Simulation summary

Crystal & Symmetry & Case & Method & Remark & Result & experimental value \\
\hline
ZrFeRhGa & F-43m & +1.5% biaxial strain parallel to (001) & HSEsol & without LO-TO splitting & highest-frequency Γ mode without LO–TO splitting 257 cm^-1 & - \\
wurtzite beryllium oxide & P6$_3$mc & -0.75% [0001] uniaxial strain & DFT (r2SCAN) & - & avg. transverse strain ε$_T$ 0.114 % & - \\
InAlTe3 & Cmc21 & - & BEEF-vdW & without LO-TO splitting & highest-frequency Γ mode without LO–TO splitting 323 cm^-1 & - \\
MgSc2Ti & P4/mmm & - & hybrid DFT (HSE06) & - & formation energy from the elements 0.00 eV atom⁻¹ & - \\
YTiCu & P4/nmm & - & MACE-MPA-0 (machine-learned potential) & - & lowest zone-center optical phonon frequency (negative if imaginary) 98.95 cm^-1 & - \\
HgBe3S2Se2 & Pmm2 & -1.6% biaxial strain in the (001) plane & DFT (LDA) & - & average volume per atom 17.2 Å³/atom & - \\
SrMg$_2$PtZn & I4mm & - & hybrid DFT (HSE06) & doubtful: it includes the strain energy of another functional's geometry & formation energy from the elements -0.52 eV atom⁻¹ & - \\
Ag2HgSnSe4 & I-42m & - & DFT (r2SCAN) & - & average volume per atom 28.2 Å³/atom & Ag2HgSnSe4 (Pmn21): volume 27.13 Å³/atom (diffraction) \\
BaAl$_2$GaSi & I4mm & - & DFT (r2SCAN) & without LO-TO splitting & highest-frequency Γ mode without LO–TO splitting 306 cm^-1 & - \\
Fr$_2$Ag$_2$TiTe$_4$ & C222 & - & DFT (r2SCAN) & - & highest phonon frequency at q = 0 for the cell used in the calculation 275.4 cm^-1 & - \\
cesium sodium iron chloride double perovskite & Fm-3m & under +2.25% shear between [001] and [110] & DFT-PBEsol & - & maximum site-projected spin moment 3.899 μB; strain energy E$_s$ 0.490 meV atom⁻¹; shearing stress (τ) 0.257 GPa & unstrained Cs2NaFeCl6 (Fm-3m): ordered moment 3.4 μB (for Fe, 1.5 K, neutron powder diffraction) \\
ordered K$_{0.5}$Na$_{0.5}$CaClBr$_2$ & Amm2 & - & DFT-PBEsol & - & average volume per atom 28.5 Å³/atom & - \\
LaSc$_2$Ga$_3$ & P4/mmm & +0.8% biaxial strain parallel to (001) & PET-OMAD-S (machine-learned potential) & - & strain energy E$_s$ 0.448 meV atom⁻¹; average in-plane stress (σ$_{xx}$ + σ$_{yy}$)/2 (tensile > 0) 0.451 GPa & - \\
antiperovskite Lu3InN & Pm-3m & - & hybrid DFT (HSE06) & - & density of electronic states g(E) within roughly 0.2 eV on either side of the Fermi level 0.335 states/eV per atom & - \\
Ge$_3$SeS$_5$ & R3 & - & rVV10 & - & average volume per atom 21.0 Å³/atom & - \\
Nb$_4$V$_2$CN$_5$ & P3m1 & - & DFT-PBEsol & - & formation energy from the elements -1.12 eV atom⁻¹ & - \\